DFT results

Within MVS, beta-Hg [I4/mmm] (remark: doubtful) is found to have a DOS near E$_F$ (about ±0.4 eV) of 0.285 states/eV per atom. Cu substituting for Rh in Sr$_3$Rh$_4$Bi$_4$ [No. 121] (1 of 12 replaced) was studied in DFT-r2SCAN, where its lattice constant a equals 8.310 Å, its lattice constant c equals 8.315 Å, its average bond length at the dopant site (7 nearest neighbors) equals 2.759 Å and its volumetric strain based on volume per atom equals -0.116 %. A (110) surface slab of MnNi$_2$Al$_3$ (approx. thickness 8 Å, Ga instead of the outermost Al) was studied in DFT-PBEsol, where its theoretical E$_g$ equals 0.00 eV. Within MS0, a neutral Mg monovacancy in MgWPt$_2$ [No. 123] (supercell of 32 atoms) is found to have a DOS near E$_F$ (about ±0.4 eV) of 0.463 states/eV per atom. A neutral As-on-P antisite (next to 1 Al and 3 Ga) in Ga5Al3P2As6 [Pm] (32-atom cell) was studied in r²SCAN+D4, where its theoretical widest gap in the density of states around E$_F$ equals 1.528 eV and its theoretical HOMO-LUMO energy gap ΔE$_{HL}$ equals 1.528 eV. Ce$_2$N$_2$Se (10-11) [No. 164] (d$_{slab}$ = 15.1 Å) was studied in PET-OMat-S (machine-learned potential), where its surface energy σ equals 1.06 J/m². Within PBEsol+DMFT, PtCo$_8$ [No. 139] is found to have a long-time d-shell moment in the paramagnet (maximum over sites) of 0.753 μ_B, a max. instantaneous d moment of 1.620 μ_B and a quasiparticle mass renormalisation of 2.175. A (100) surface slab of TaW$_4$Mo$_4$ (film thickness ~10 Å, plane indexed on the ordered lattice, Nb replacing the outermost Mo atoms) was studied in BEEF-vdW, where its DOS near E$_F$ (about ±0.2 eV) equals 0.756 states/eV per atom. Au$_2$InAlTe$_4$ [No. 121] was studied in PET-OMat-S (machine-learned potential), where its cell volume per atom equals 32.7 Å^3/atom. Within DFT-PBEsol, Hf3Zn2In [P4/mmm] is found to have a lattice constant a of 3.009 Å, a lattice constant c of 12.22 Å, a theoretical density of 11.72 g/cm^3, a ⟨d$_{NN}$⟩ of 2.867 Å and an average distance from In to its 12 nearest neighbors of 3.102 Å. Within WC, niobium disilicide [No. 151] is found to have a DOS near E$_F$ (about ±0.4 eV) of 0.321 states/eV per atom. Within DFT-HSE06, a neutral In antisite on the Zn site (4-fold site) in MgLa$_2$Zn$_3$In$_4$ [No. 115] (30-site supercell, all Δμ = 0 relative to the elemental phases) (remark: doubtful: it includes the strain energy of another functional's geometry) is found to have a ΔE$_f$ of -0.22 eV. A neutral Co monovacancy in MoCoGa [No. 107] (supercell of 27 atoms) was studied in PBEsol+DMFT, where its long-time d-shell moment in the paramagnet (maximum over sites) equals 0.294 μ_B and its max. instantaneous d moment equals 1.763 μ_B. Within r²SCAN+D3(BJ)-ATM, BaScAu (100) [No. 129] (d$_{slab}$ = 12.0 Å) is found to have a work function φ of 2.52 eV. Ge substituting for P (site 1 of 3) in Ga$_6$Al$_2$N$_5$P$_3$ [No. 6] (1 of 6 replaced) was studied in r²SCAN+rVV10 (remark: doubtful), where its substitution energy E$_{sub}$ equals 1.66 eV. Within PET-OMat-S (machine-learned potential), V$_{10}$MnCuSi$_4$ [No. 121] is found to have a v$_t$ (polycrystal) of 3.734 km s⁻¹ and a θ$_D$ from elastic constants of 531.1 K. Within HSE06+D3(BJ), Ta substituting for W (site 2 of 2) in W$_2$TiMoSe$_8$ [No. 8] (1 of 4 replaced) is found to have a substitution energy E$_{sub}$ of -0.75 eV. Within DFT (LDA), B11 TiAu [P4/nmm] is found to have a DOS near E$_F$ (about ±0.4 eV) of 0.584 states/eV per atom. ScNi$_2$Al [No. 225] was studied in MACE-MPA-0 (machine-learned potential), where its formation energy per atom equals -0.62 eV atom⁻¹. Ge substituting for Pd in B2 PdAl [No. 221] (1 of 16 replaced) was studied in rev-vdW-DF2, where its DOS near E$_F$ (about ±0.4 eV) equals 0.303 states/eV per atom. Within DFT-HSE06, a neutral O interstitial defect in Cd$_3$Zn$_4$Se$_7$ [No. 146] (supercell of 28 atoms) is found to have a theoretical widest gap in the density of states around E$_F$ of 1.963 eV and a theoretical HOMO-LUMO energy gap ΔE$_{HL}$ of 1.963 eV. A neutral Zn monovacancy in La$_{13}$Zn$_2$ [No. 2] (supercell of 30 atoms, under lanthanum-rich conditions) was studied in DFT-HSE06 (remark: doubtful: it includes the strain energy of another functional's geometry), where its ΔE$_f$ equals 0.62 eV. Within DFT-r2SCAN, Ba$_2$Pd$_6$AlSb [No. 166] is found to have a DOS near E$_F$ (about ±0.2 eV) of 0.341 states/eV per atom. cadmium diarsenide (110) [No. 33] (d$_{slab}$ = 9.9 Å) was studied in DFT-HSE06, where its theoretical minimum direct band gap equals 1.643 eV. A neutral Hg antisite on the S site (next to 4 Hg) in CdHg$_2$S$_3$ [No. 119] (supercell of 30 atoms) was studied in DFT-r2SCAN, where its mean outward relaxation of the nearest neighbours around the defect equals 0.264 Å and its maximum change in position of a host atom equals 0.319 Å. Within DFT-HSE06, the (10-10) surface of Y3CuAl3Ge2 [P-62m] (12.0 Å film) is found to have a theoretical E$_g$ of 0.00 eV. Within DFT-r2SCAN, CoIn$_5$ (100) [No. 140] (d$_{slab}$ = 6.9 Å) is found to have a work function φ of 4.10 eV. barite-type barium chromate(VI) was studied in DFT-HSE06, where its lattice constant a equals 9.075 Å, its b equals 5.611 Å, its lattice constant c equals 7.357 Å, its theoretical density equals 4.492 g/cm^3, its ⟨d$_{NN}$⟩ equals 1.807 Å and its shortest interatomic distance d$_{min}$ equals 1.613 Å. As measured, it has a = 9.103, b = 5.526, c = 7.337 Å (diffraction, on the paper's own axes) and a density of 4.49 g/cm³ (powder, pigment). MoRh4 [I4/m] was studied in DFT-r2SCAN, where its cell volume per atom equals 14.0 Å^3/atom. Within DFT-r2SCAN, Mg$_3$PdIn [No. 12] is found to have a cell volume per atom of 20.5 Å^3/atom. Cd substituting for Ga (next to 8 Ta) in Ta$_6$Ga$_5$ [No. 194] (1 of 20 replaced) was studied in DFT-r2SCAN, where its substitution energy E$_{sub}$ equals 1.88 eV. Sr substituting for Ca (11-fold site) in Ca$_2$AuGe$_2$ [No. 12] (1 of 12 replaced) was studied in r²SCAN+SOC (remark: doubtful: it includes the strain energy of another functional's geometry), where its substitution energy E$_{sub}$ equals 0.16 eV.